Computed values

PBEsol predicts that L12 ScIn3 (-2.4% uniaxial deformation along [111]) (remark: without LO-TO splitting) has a highest Γ-point phonon frequency of 203 cm⁻¹.
EAM (force field) predicts that Ti2NiAl5 [P2] (remark: without LO-TO splitting) has a highest Γ-point phonon frequency of 330 cm⁻¹.
EAM (force field) predicts that TiTa [Cmmm] (remark: without LO-TO splitting) has a highest Γ-point phonon frequency of 243 cm⁻¹.
PBE+D3(BJ) gives SnPt2S6 [P-31m] ((0001) in-plane biaxial strain of -1%) (remark: without LO-TO splitting) a highest Γ-point phonon frequency of 337 cm⁻¹.
PET-MAD-S 1.6 (machine-learned potential) gives B2NP [R3m] (biaxially strained by +2% in the (0001) plane, cell otherwise fixed) (remark: without LO-TO splitting) a highest Γ-point phonon frequency of 994 cm⁻¹.
PET-OMat-S (machine-learned potential) gives AsInP2 [Cm] (remark: without LO-TO splitting) a highest Γ-point phonon frequency of 343 cm⁻¹.
PBE gives HfSnO4 [Cmmm] (+4.5% shear strain between [010] and [001]) (remark: without LO-TO splitting) a highest Γ-point phonon frequency of 726 cm⁻¹.
r2SCAN predicts that HP3-SiS2 (remark: without LO-TO splitting) has a highest Γ-point phonon frequency of 546 cm⁻¹. In the lab, SiS2 (bulk chain structure of edge-sharing tetrahedra, Ibam) shows a highest zone-centre phonon of 630 cm⁻¹ (Raman).
SevenNet-l3i5 (machine-learned potential) gives SrTl [Pm-3m] (remark: without LO-TO splitting) a highest Γ-point phonon frequency of 70 cm⁻¹.
LDA predicts that ordered Ba0.5Ca0.5HfO3 [I4mm] (remark: without LO-TO splitting) has a highest Γ-point phonon frequency of 853 cm⁻¹.
PBE predicts that B6P [R-3m] (at 4.5 GPa) (remark: without LO-TO splitting) has a highest Γ-point phonon frequency of 1071 cm⁻¹.
Stillinger-Weber (force field) predicts that ordered Hg0.25Zn0.75Se0.5Te0.5 [Pmm2] (+1.5% uniaxial deformation along [100]) (remark: without LO-TO splitting) has a highest Γ-point phonon frequency of 305 cm⁻¹.
PBE predicts that fluorite-type Al2Cu [Fm-3m] (at 5 GPa) (remark: without LO-TO splitting) has a highest Γ-point phonon frequency of 304 cm⁻¹.
LAK gives wurtzite GaN ((11-20) in-plane biaxial strain of +3%) (remark: without LO-TO splitting) a highest Γ-point phonon frequency of 640 cm⁻¹. Experiment gives unstrained GaN (P63mc) a highest zone-centre phonon of 692 cm⁻¹ (300 K, inelastic x-ray scattering).
GFN1-xTB (tight binding) gives BN [P-6m2] ((0001) in-plane biaxial strain of -2.4%) (remark: without LO-TO splitting) a highest Γ-point phonon frequency of 1405 cm⁻¹. In the lab, unstrained BN (hexagonal, AA' stacking, P63/mmc) shows a highest zone-centre phonon of 1366 cm⁻¹ (Raman spectroscopy).
PET-OMat-S (machine-learned potential) gives RuNiAl2 [P4/mmm] (-1.5% uniaxial deformation along [100]) (remark: without LO-TO splitting) a highest Γ-point phonon frequency of 376 cm⁻¹.
PBE predicts that L10 NiZn ((001) in-plane biaxial strain of -2.4%) (remark: without LO-TO splitting) has a highest Γ-point phonon frequency of 254 cm⁻¹.
SevenNet-l3i5 (machine-learned potential) predicts that LaZrNO2 [Pmma] (remark: without LO-TO splitting) has a highest Γ-point phonon frequency of 846 cm⁻¹.
r2SCAN gives CuAu-ordered CuInSe2 (remark: without LO-TO splitting) a highest Γ-point phonon frequency of 208 cm⁻¹. Experimentally, CuInSe2 (I-42d) has a highest zone-centre phonon of 212 cm⁻¹ (unpolarised far-infrared reflectivity).
MACE-MPA-0 (machine-learned potential) predicts that MgCo5O6 [Cm] (remark: without LO-TO splitting) has a highest Γ-point phonon frequency of 490 cm⁻¹.
PET-OMAD-S (machine-learned potential) gives CaCdO2 [P4/mmm] (biaxially strained by +3.6% in the (001) plane, cell otherwise fixed) (remark: without LO-TO splitting) a highest Γ-point phonon frequency of 387 cm⁻¹.
PBEsol gives SnPbSe2 [R-3m] ((10-10) in-plane biaxial strain of -3.6%) (remark: without LO-TO splitting) a highest Γ-point phonon frequency of 149 cm⁻¹.
PBEsol gives akimotoite (MgSiO3) ((0001) in-plane biaxial strain of +1.5%) (remark: without LO-TO splitting) a highest Γ-point phonon frequency of 757 cm⁻¹. In the lab, unstrained MgSiO3 (R-3) shows a highest zone-centre phonon of 802 cm⁻¹ (powder, 293 K, Raman spectroscopy).
PBE gives NaLiTe [P4/nmm] (remark: without LO-TO splitting) a highest Γ-point phonon frequency of 352 cm⁻¹.
PBE+D3(BJ) predicts that SnHfS4 [P-3m1] (remark: without LO-TO splitting) has a highest Γ-point phonon frequency of 356 cm⁻¹.
PBE gives ordered Sn0.5Ge0.5Se0.5Te0.5 [P4mm] (remark: without LO-TO splitting) a highest Γ-point phonon frequency of 175 cm⁻¹.
rigid-ion Morse (force field) predicts that CrFeO3 [R32] (remark: without LO-TO splitting) has a highest Γ-point phonon frequency of 851 cm⁻¹.
SevenNet-l3i5 (machine-learned potential) gives GaAl2SbAs2 [I-4m2] (remark: without LO-TO splitting) a highest Γ-point phonon frequency of 351 cm⁻¹.
SevenNet-l3i5 (machine-learned potential) gives Cu2NI [P-4m2] (remark: doubtful: it relaxed to a cell whose proportions differ from the given one's by over 8%; without LO-TO splitting) a highest Γ-point phonon frequency of 642 cm⁻¹.
MACE-MPA-0 (machine-learned potential) predicts that ordered In0.5Ga0.5S [P4/mmm] (remark: without LO-TO splitting) has a highest Γ-point phonon frequency of 228 cm⁻¹.
MACE-MPA-0 (machine-learned potential) predicts that LiBTe2 [R3m] (remark: without LO-TO splitting) has a highest Γ-point phonon frequency of 545 cm⁻¹.
PET-OMAD-S (machine-learned potential) gives BaTe2 [I4/mcm] (biaxially strained by +2% in the (001) plane, cell otherwise fixed) (remark: without LO-TO splitting) a highest Γ-point phonon frequency of 170 cm⁻¹.